Computed values

compound & symmetry & system & functional & remark & electron affinity [eV] & measured \\
\hline
Cd2PCl & P3m1 & (11-20) surface, 4.3 Å film & r²SCAN & - & 3.61 & - \\
AgRhO2 & P63/mmc & (10-10) surface, 13.2 Å film & PBEsol & - & 4.64 & - \\
WPBr & R3m & 2D sheet, 1-layer-thick film & LDA & doubtful & 5.78 & - \\
alpha-quartz silica & - & (0001) surface, d_slab = 7.3 Å & PBEsol & - & 5.10 & SiO2 (phase not stated): electron affinity 0.9 eV \\
ZrPtS2Se2 & Pm & 2D sheet, 1-layer-thick film & PBE0@PBE & doubtful & 4.40 & - \\
rock-salt strontium oxide & - & (110) surface, d_slab = 7.2 Å & PBE & - & 1.26 & SrO (Fm-3m): electron affinity 1 eV \\
CuPt-ordered InAlP2 & - & (11-20) surface, d_slab = 6.1 Å & HSE06@PBE & - & 4.58 & - \\
ZrS2 (zirconium disulfide) & P2_1/c & (001) surface, d_slab = 15.6 Å & PBEsol & - & 4.55 & - \\
rutile (titanium dioxide) & - & (100) surface, d_slab = 4.6 Å & r2SCAN+rVV10 & - & 4.71 & TiO2 (rutile, P42/mnm): electron affinity 4 eV (single crystal, vacuum-reduced n-type, derived using Au work function 4.9 eV, Au Schottky barrier height) \\
Sn3Se5S & R3 & sheet, 2 layers & revPBE+D3(BJ) & doubtful & 5.19 & - \\
ScGaN2 & Pmmn & (010) surface, d_slab = 6.7 Å & PBE & - & 2.56 & - \\
wurtzite gallium nitride & - & (10-10) surface, d_slab = 11.0 Å & PBE & - & 4.04 & electron affinity 4.06 eV ((10-10) face, scanning tunnelling spectroscopy in vacuum) \\
Sb2Se3 (antimony triselenide) & Pnma & 2D sheet, 2 monolayers & LDA & - & 4.46 & Sb2Se3 (Pnma): electron affinity 4.15 eV \\
SnPtS2Se2 & Pm & 2D sheet, 2 monolayers & HSE06 & doubtful & 4.95 & - \\
SrZrO3 (SZO) & Pnma & (001) surface, d_slab = 8.6 Å & PBEsol & - & 2.25 & - \\
BP & - & Ge substituting for B in a sheet, 1 in 16 & r²SCAN & doubtful & 5.02 & - \\
2H-tin disulfide & P-3m1 & 2D sheet, 3 monolayers & LDA & - & 5.40 & SnS2 (P-3m1): electron affinity 4.16 eV (single crystal, 300 K, slight surface contamination, possible band bending, XPS and IPES) \\
InGaAlAs3 & P3m1 & (11-20) surface, 8.2 Å film & PBEsol+D3 & - & 4.08 & - \\
WZ indium arsenide & - & (10-10) surface, d_slab = 3.8 Å & LDA & - & 4.08 & InAs (cubic, F-43m): electron affinity 4.9 eV \\
beta-germanium nitride & - & (0001) surface, d_slab = 7.7 Å & PBE & - & 5.06 & - \\
Cd3Se2Te & P3m1 & (11-20) surface, d_slab = 6.7 Å & LDA & - & 4.32 & - \\
GaAlAs2 & Pmn21 & (110) surface, 10.8 Å film & HSE06@PBE & - & 3.75 & - \\
NbVO5 & Pmn2_1 & (100) surface, d_slab = 3.7 Å & PBE & - & 4.60 & - \\
Pb3Sn2S5 & C2/m & (010) surface, d_slab = 4.2 Å & HSE06 & - & 3.03 & - \\